- trigonal Ti3STe5 (P3m1), +3% biaxial strain parallel to (0001): r2SCAN+D3(BJ) unit-cell edge length a 3.810 Å, length of lattice vector c 19.06 Å, D_calc 5.639 g/cm3, nearest-neighbor distance averaged over all atoms 2.707 Å, shortest center-to-vertex distance in the Te coordination polyhedron 2.768 Å, distance from Te to its farthest first-shell neighbor 2.829 Å
- tetragonal Sn2Rh (I4/mcm), -2% biaxial strain parallel to (110): r²SCAN unit-cell edge length a 6.423 Å, length of lattice vector c 5.613 Å, D_calc 9.767 g/cm3, nearest-neighbor distance averaged over all atoms 2.779 Å, shortest center-to-vertex distance in the Sn coordination polyhedron 2.762 Å, distance from Sn to its farthest first-shell neighbor 3.492 Å; vs experimental value: unstrained Sn2Rh (CoGe2 type): density = 9.39 g/cm³ (low-temperature form); unstrained Sn2Rh (I4/mcm): a = 6.41, c = 5.656 Å (diffraction)
- tetragonal NiMnYGe2 (I-4m2): PBEsol unit-cell edge length a 3.986 Å, length of lattice vector c 10.19 Å, D_calc 7.138 g/cm3, nearest-neighbor distance averaged over all atoms 2.520 Å
- monoclinic Rh6Ru2Cr (C2/m), +2.4% biaxial strain parallel to (001): r²SCAN unit-cell edge length a 14.26 Å, cell length b 2.747 Å, length of lattice vector c 6.580 Å, D_calc 11.58 g/cm3, nearest-neighbor distance averaged over all atoms 2.602 Å, shortest center-to-vertex distance in the Rh coordination polyhedron 2.578 Å
- La2Zr2O7 (Fd-3m): HSE06 unit-cell edge length a 10.78 Å, D_calc 6.063 g/cm3, nearest-neighbor distance averaged over all atoms 2.163 Å; vs experimental value: a = 10.774 Å (pyrochlore, powder XRD), density = 6.05 g/cm³ (pyrochlore, ceramic, theoretical X-ray density, XRD lattice constant)
- trigonal ZnCd2Mg3Se6 (P3m1): HSE06 unit-cell edge length a 4.228 Å, length of lattice vector c 20.67 Å, D_calc 4.343 g/cm3, nearest-neighbor distance averaged over all atoms 2.569 Å
- rhombohedral Mg3BeS2Se2 (R3m): HSE06 unit-cell edge length a 3.944 Å, length of lattice vector c 39.49 Å, D_calc 2.847 g/cm3, nearest-neighbor distance averaged over all atoms 2.376 Å, shortest center-to-vertex distance in the Mg coordination polyhedron 2.432 Å, distance from Mg to its farthest first-shell neighbor 2.547 Å
- Ga4NP3 (P3m1), at 6 GPa: r²SCAN unit-cell edge length a 3.626 Å, length of lattice vector c 11.96 Å, D_calc 4.704 g/cm3, nearest-neighbor distance averaged over all atoms 2.169 Å, shortest center-to-vertex distance in the Ga coordination polyhedron 1.941 Å, distance from Ga to its farthest first-shell neighbor 2.317 Å
- monoclinic WNbTi2C3 (Cm): r²SCAN unit-cell edge length a 10.12 Å, cell length b 3.086 Å, length of lattice vector c 5.320 Å, D_calc 8.310 g/cm3, nearest-neighbor distance averaged over all atoms 2.109 Å, lattice parameter β (conventional cell) 100.6 deg
- stibnite Sb2S3 (Pnma): HSE06+D3 unit-cell edge length a 11.55 Å, cell length b 3.811 Å, length of lattice vector c 11.20 Å, D_calc 4.580 g/cm3, nearest-neighbor distance averaged over all atoms 2.485 Å, shortest center-to-vertex distance in the Sb coordination polyhedron 2.447 Å; vs experimental value: a = 11.314, b = 3.837, c = 11.234 Å (293 K, diffraction, on the paper's own axes), density = 4.63 g/cm³ (stibnite, calculated from X-ray cell)
- orthorhombic TaLaN2O (Fmmm), +0.5% biaxial strain parallel to (100): HSE06 unit-cell edge length a 7.864 Å, cell length b 8.042 Å, length of lattice vector c 8.284 Å, D_calc 9.227 g/cm3, nearest-neighbor distance averaged over all atoms 2.144 Å, shortest center-to-vertex distance in the O coordination polyhedron 2.027 Å
- tetragonal Rh2ScYbTe2 (P-4m2), +0.5% biaxial strain parallel to (001): r²SCAN unit-cell edge length a 4.519 Å, length of lattice vector c 6.367 Å, D_calc 8.671 g/cm3, nearest-neighbor distance averaged over all atoms 2.742 Å, shortest center-to-vertex distance in the Rh coordination polyhedron 2.693 Å, distance from Rh to its farthest first-shell neighbor 2.839 Å
- orthorhombic NbTa2Ti3Ge4 (Amm2): r²SCAN unit-cell edge length a 3.497 Å, cell length b 9.586 Å, length of lattice vector c 9.652 Å, D_calc 9.125 g/cm3, nearest-neighbor distance averaged over all atoms 2.575 Å, shortest center-to-vertex distance in the Nb coordination polyhedron 2.623 Å
- triclinic Pb2Ba7Li2P12O40 (P-1): r²SCAN unit-cell edge length a 7.594 Å, cell length b 7.852 Å, length of lattice vector c 15.86 Å, D_calc 4.376 g/cm3, nearest-neighbor distance averaged over all atoms 1.694 Å; vs experimental value: a = 7.548, b = 7.838, c = 15.829 Å (296 K, X-ray diffraction, on the paper's own axes)
- orthorhombic CClN (Imm2): r2SCAN+D3(BJ) (remark: doubtful) unit-cell edge length a 3.807 Å, cell length b 6.024 Å
- tetragonal InLaCa2Si (I4mm), -1% biaxial strain parallel to (001): r²SCAN unit-cell edge length a 4.624 Å, length of lattice vector c 13.69 Å, D_calc 4.108 g/cm3, nearest-neighbor distance averaged over all atoms 2.951 Å, shortest center-to-vertex distance in the In coordination polyhedron 2.614 Å, distance from In to its farthest first-shell neighbor 2.614 Å